formula; symmetry; system; functional; remark; result; expt.
ordered Mg0.25Zn0.75O; #6; uniaxial strain ε = -0.75% along [001]; r²SCAN; -; calculated Eg (direct) 1.802 eV; Mg0.25Zn0.75O (alloy, wurtzite, P63mc): band gap 3.8 eV (film, 300 K, optical absorption)
Zn2HgS2Te; #8; -; WC; -; electron effective mass 0.09 mₑ; -
C10H4Cl4N2O2; #15; -; r2SCAN+D3(BJ); doubtful: two programs disagree under rVV10; unit cell dimension b 4.255 Å; -
Au2Mg intermetallic; #194; lattice fixed to that of Au2Al; r²SCAN; -; calculated electronic band gap 0.0 eV; -